Simulation summary

Calculations on NiPtGeSi (Pmc21, #26) (under uniaxial strain of +2% in the [001] direction) with PET-MAD-S 1.6 (machine-learned potential) yield an atomic volume of 14.3 Å³/atom.
With LDA, we obtain for HfMoCSi (R3m) (on the lattice of NbMoCSi) a D(E) averaged from about 0.2 eV below to about 0.2 eV above EF of 0.550 states/eV per atom and a Fermi-surface average of vF of 3.658 10⁵ m/s.
With RPBE, we obtain for Fe3Ge (Fm-3m, #225) a net spin moment of 1.50 μB per atom. When it is measured, the saturation moment per atom is 1.323 μB (saturation magnetisation).
Calculations on ordered BePbAs1.5P0.5 (R3m, #160) with r2SCAN yield an atomic volume of 23.0 Å³/atom.
With MACE-MPA-0+D3(BJ) (machine-learned potential), we obtain for Li2GaAlO4 (Pc) a min. optical phonon freq. at Γ (imag. as negative) of 151.0 cm⁻¹.
With rev-vdW-DF2, we obtain for MoNbS3Se (P3m1, #156) (1 GPa) a D(E) averaged from about 0.2 eV below to about 0.2 eV above EF of 0.469 states/eV per atom.
Calculations on Pb4HfZrSn2O12 (Amm2) (-0.5% biaxial strain in the (100) plane) with PBEsol yield an a-axis length of 8.188 angstrom, a lattice parameter b of 8.163 angstrom, a lattice constant c of 8.315 angstrom, a density of 9.130 g cm⁻³, a mean nearest-neighbour distance of 2.125 angstrom and a shortest O nearest-neighbour distance of 1.975 angstrom.
With HSEsol, we obtain for Ga2Sc2SbN5 (I-4m2, #119) a calculated minimum direct energy gap of 1.211 eV.
With MACE-MPA-0+D3(BJ) (machine-learned potential), we obtain for WMoS4 (P-6m2) (+1.2% biaxial strain in the (0001) plane) an atomic volume of 18.2 Å³/atom.
Calculations on B2 NiMn (Pm-3m) (-4.5% uniaxial strain along [111]) with revPBE yield a net spin moment of 2.21 μB per atom.
Calculations on PbTiBa2O6 (P4/mmm, #123) (4 GPa) with PBEsol yield a calculated minimum direct energy gap of 0.622 eV.
Calculations on Zr2CN (P4/mmm, #123) (ordered P4/mmm structure with 67% unlike-atom pairs) with RPBE (remark: doubtful: it includes the strain energy of another functional's geometry) yield an energy relative to the P4mm ordering of -12.08 meV atom⁻¹.
With PBE+D3(BJ), we obtain for TaMoSSe3 (P3m1) (+2% biaxial strain in the (0001) plane) a D(E) averaged from about 0.2 eV below to about 0.2 eV above EF of 0.451 states/eV per atom, an E_strain of 10.32 meV atom⁻¹ and an average in-plane normal stress (+ tensile, − compressive) of 4.219 GPa.
Calculations on trigonal Se (P3221, #154) with PET-MAD-S 1.6+D3(BJ) (machine-learned potential) (remark: doubtful: it relaxed to a cell whose proportions differ from the given one's by over 8%) yield a Voigt–Reuss–Hill shear modulus of 7.80 GPa, a Young's modulus E in the Hill approximation of 19.36 GPa and a ΔE relative to P3121 of 0.31 meV atom⁻¹. Measurements on Se (P3221) find a shear modulus of 9.2 GPa (hexagonal, 300 K, Voigt-Reuss-Hill average of measured single-crystal constants) and a Young's modulus of 23.4 GPa (trigonal, isotropic value calculated from elastic data).
With PBE+U, we obtain for Co2Mg4O7 (Cmc21, #36) an E_f of -2.20 eV per atom.
With r2SCAN, we obtain for ordered Ta0.5Nb0.5C (P4/mmm, #123) (under uniaxial strain of +0.75% in the [110] direction) a D(E) averaged from about 0.2 eV below to about 0.2 eV above EF of 0.323 states/eV per atom, a Fermi-surface average of vF of 8.983 10⁵ m/s, an E_strain of 0.970 meV atom⁻¹ and a uniaxial stress (tension positive) of 3.939 GPa.
Calculations on NiFeB2 (Imma, #74) with PBEsol yield an atomic volume of 7.8 Å³/atom.
With r2SCAN, we obtain for ordered W0.4Mo0.6 (C2/m, #12) an atomic volume of 15.8 Å³/atom.
With rev-vdW-DF2, we obtain for ordered TlGaS0.25Se1.75 (Pm, #6) (ε_biax = +2% in the (001) plane) a calculated band gap Eg of 0.00 eV.
Calculations on Ru5Nb3TaTi (Pm, #6) with SevenNet-l3i5 (machine-learned potential) (remark: without LO-TO splitting) yield a highest Γ-point phonon frequency of 218 cm⁻¹.
With PBE, we obtain for CoHfSi (F-43m, #216) an E_f of -0.58 eV per atom.
With MACE-MPA-0 (machine-learned potential), we obtain for Al2GaBSb4 (Pmm2, #25) (remark: without LO-TO splitting) a highest Γ-point phonon frequency of 388 cm⁻¹.
Calculations on 6H-SiC (ε_biax = +1.6% in the (0001) plane) with HSE06 yield a calculated band gap Eg of 2.88 eV. When unstrained SiC (6H, P63mc) is measured, the band gap is 3.0 eV (indirect).
Calculations on ordered Sc0.75In0.25N (Pmmm, #47) (+4.5% shear, axes [100] and [010]) with PBE (remark: doubtful) yield an average high-frequency dielectric constant of 10.57 and a long-wavelength refractive index n∞ averaged over polarisation directions of 3.251.